First-principles data

## Th3Ca2Na3F18 (I-43m, cubic)
r2SCAN+rVV10 results
volume: 14 Å³/atom

## WMg3O6 (R3, rhombohedral)
r2SCAN meta-GGA results
volume: 10 Å³/atom

## Al2CaO4 (P21/c, monoclinic)
r2SCAN meta-GGA results
volume: 12 Å³/atom
experiment: volume = 12.76 Å³/atom (diffraction)

## RbNaSr2Ru6As6 (P4mm)
r2SCAN+rVV10 results
volume: 21 Å³/atom

## Sn3Ga3Au4 (P3m1, trigonal)
r2SCAN meta-GGA results
volume: 22 Å³/atom

## Cu3Y3Sb4 (I-43d, cubic)
r2SCAN+rVV10 results
volume: 22 Å³/atom

## Ga3IO8 (P-421m)
r2SCAN+rVV10 results
volume: 10 Å³/atom

## Na6SbP (I41/amd, tetragonal)
HSE06 hybrid DFT results
volume: 23 Å³/atom